Q: What does PBE+D3(BJ) give for SnPtTe4 (P2/m)?
A: The volume is 26.9 Å3/atom.

Task: estimate the PBE+D3 result for ordered Cd0.25Zn0.75Se (Pmm2) (+3.6% biaxial strain in the (100) plane).
Answer: electron band mass 0.06 mₑ

Q: What does PBE+D3(BJ) give for Mo3ReS5Se3 (P3m1) (+2% uniaxial strain along [1-100])?
A: The theoretical Eg is 0.00 eV.

Task: estimate the DFT-LDA result for Al3PN2 (Cmc21).
Answer: electron band mass 0.38 mₑ

Q: What does r2SCAN+rVV10 give for ScInSi2O7 (C2) (-2% biaxial strain in the (010) plane)?
A: The electron band mass is 0.54 mₑ.

Q: What does r2SCAN meta-GGA give for HfMn (Pm-3m) (remark: doubtful: the cell isn't fully relaxed)?
A: The net magnetic moment μ is 0.80 μB/atom.

Task: estimate the MACE-MPA-0 (machine-learned potential) result for RbSe4I (F-43m) (remark: without LO-TO splitting).
Answer: highest optical phonon frequency at Γ 245 cm^-1

Q: What does PET-OMAD-S (machine-learned potential) give for ε-tantalum mononitride (P-62m) (+1.5% biaxial strain in the (0001) plane)?
A: The E_strained − E_unstrained is 9.823 meV/atom and the half-trace of the in-plane stress tensor (compression negative) is 9.019 GPa.

Q: What does DFT-LDA give for Sc6InN7 (Immm) (remark: doubtful: the gap is so narrow that the bands may be inverted)?
A: The harmonic average of the effective mass of holes over crystal directions is 0.394 mₑ.

Q: What does DFT (PBE) give for MgZnSi2O6 (R3) (on the lattice of MgZnGe2O6)?
A: The harmonic average of the effective mass of holes over crystal directions is 1.826 mₑ.

Q: What does DFT (PBE) give for ScBN2 (R3m) (on the lattice of AlBN2)?
A: The lowest optical phonon frequency at Γ (imaginary shown as negative) is 133.5 cm^-1, the ε∞ (isotropic average) is 7.872, the static refractive index n(0) averaged over directions is 2.806 and the linear birefringence (e-ray index minus o-ray index) is -0.032.

Task: estimate the DFT (PBEsol) result for IrNiRuSi6 (Imm2).
Answer: mass per unit volume 6.703 g cm⁻³, average nearest-neighbor distance ⟨dNN⟩ 2.364 Å, lattice constant a 3.878 Å, cell length b 5.669 Å, unit-cell edge length c 11.73 Å and mean Ir-site bond distance (CN = 8) 2.457 Å

Task: estimate the DFT (PBEsol) result for cadmium germanium phosphide (CdGeP2) (R3m) (+3% biaxial strain in the (0001) plane).
Answer: D(E) averaged from about 0.2 eV below to about 0.2 eV above EF 0.240 states/eV per atom, mean magnitude of the group velocity on the Fermi surface 3.451 10⁵ m/s, E_strained − E_unstrained 14.61 meV/atom and half-trace of the in-plane stress tensor (compression negative) 3.444 GPa

Q: What does DFT (PBE) give for GeSi3 (P3m1)?
A: The volume is 21.3 Å3/atom.

Task: estimate the SevenNet-0 (machine-learned potential) result for B2 TaRu (Pm-3m).
Answer: formation enthalpy -0.35 eV/atom

Q: What does r2SCAN meta-GGA give for BaSrZrSnO6 (Pmmm)?
A: The formation enthalpy is -3.03 eV/atom.

In experiments on MgCl2 (R-3m), the band gap is 7.5 eV (estimated from Cl K X-ray emission and absorption spectra).
Task: estimate the HSE06 hybrid DFT result for beta-magnesium dichloride.
Answer: theoretical Eg 6.89 eV

Task: estimate the DFT (PBE) result for a 2D slab of molybdenum ditelluride (MoTe2) (+2.4% uniaxial strain along a shortest lattice vector).
Answer: E_strained − E_unstrained 5.025 meV/atom and uniaxial membrane stress (negative in compression) 1.670 N/m

Q: What does DFT-LDA give for HfGeSi2O8 (I-4m2)?
A: The harmonic average of the effective mass of holes over crystal directions is 2.083 mₑ.

Task: estimate the DFT-LDA result for Y2NP (R-3m).
Answer: D(E) averaged from about 0.2 eV below to about 0.2 eV above EF 0.137 states/eV per atom

Task: estimate the DFT (PBEsol) result for ordered Ge0.25Si0.75O2 (P2/m).
Answer: d_min(Ge–first shell) 1.841 Å and longest Ge–neighbour distance in the first coordination sphere 1.927 Å

Q: What does PET-OMAD-S (machine-learned potential) give for SbTe (P63/mmc) (started as wurtzite)?
A: The formation enthalpy is 0.19 eV/atom.

Task: estimate the GW (G0W0@PBE) result for LiCaSb (P4/nmm) (+3% biaxial strain in the (001) plane, other dimensions held).
Answer: theoretical lowest direct bandgap 1.871 eV

Task: estimate the DFT (PBEsol) result for BAl2As2Sb (P3m1).
Answer: D(E) averaged from about 0.2 eV below to about 0.2 eV above EF 0.105 states/eV per atom